With DFT-PBEsol, we obtain for rhombohedral GaAlO3 in R3c, no. 161 (+3% uniaxial strain along [0001], other dimensions held) a mean distance to the nearest neighbour of 1.901 Å, a shortest distance from Ga to its first shell of neighbours of 1.930 Å and a longest distance from Ga to its first shell of neighbours of 2.111 Å. With MACE-MPA-0 (machine-learned potential), we obtain for rhombohedral NiCu2Al in R3m, no. 160 a bulk modulus of 134 GPa. Calculations on orthorhombic AgAu2Sn in Pmm2, no. 25 (on the lattice of AgCu2Sn) with DFT-PBEsol yield a density of states within about 0.2 eV of the Fermi level of 0.242 states/eV per atom. With HSE06@PBE, we obtain for tetragonal LaYAl2O6 in I-42m, no. 121 a computed band gap of 5.42 eV. With DFT (LDA), we obtain for tetragonal BaO in P4/nmm, no. 129 a lowest optical phonon at the zone centre (negative if imaginary) of 118.8 cm⁻¹. Calculations on orthorhombic TaNb2N3 in Immm, no. 71 (at 6 GPa) with DFT-PBE yield a density of states within about 0.2 eV of the Fermi level of 0.448 states/eV per atom. Calculations on TaFe in Cmmm with DFT-PBEsol yield a net moment of 0.00 μB/atom. Calculations on rhombohedral PbBi2SnO6 in R3, no. 146 (+2% biaxial strain in the (10-10) plane) with DFT (LDA) (remark: doubtful: the k-points may have missed a band edge, or a crossing of bands) yield a mean electron mass of 0.79 m_e. Calculations on monoclinic Zn6STe5 in Cm, no. 8 with PET-MAD-S 1.6+D3(BJ) (machine-learned potential) yield a bulk modulus of 53 GPa. Calculations on Ba2ZnS3 in Pnma (-1% biaxial strain in the (001) plane) with WC yield a computed band gap of 1.93 eV. Measurements on unstrained Ba2ZnS3 (Pnma) find a band gap of 3.18 eV (powder, optical absorption spectrum). With DFT-PBE, we obtain for Li2AgP in P63/mmc (at 1.5 GPa) a volume of 15.3 Å³/atom. With DFT-PBEsol, we obtain for MgCdTe2 in I-42d a computed smallest direct gap of 1.503 eV. With DFT-PBE, we obtain for monoclinic Al2AsP in P21/m, no. 11 a volume of 22.9 Å³/atom. With DFT-PBE, we obtain for orthorhombic Ag2ClBr in Imma, no. 74 (+1.2% biaxial strain in the (001) plane) a lattice constant a of 8.201 Å, a lattice constant b of 11.61 Å, a lattice constant c of 7.957 Å, a density of 5.806 g/cm³, a mean distance to the nearest neighbour of 2.847 Å and a shortest distance from Ag to its first shell of neighbours of 2.817 Å. Calculations on KFeHf2O6 in Amm2 with DFT (r2SCAN) (remark: not the ground state) yield an energy of formation of -2.73 eV/atom. Calculations on monoclinic W4SeS7 in Cm, no. 8 (-1% biaxial strain in the (100) plane) with r²SCAN+D3(BJ) yield a lattice constant a of 25.69 Å, a lattice constant b of 3.152 Å, a lattice constant c of 5.456 Å, a density of 7.990 g/cm³, a mean distance to the nearest neighbour of 2.407 Å and a shortest distance from Se to its first shell of neighbours of 2.516 Å.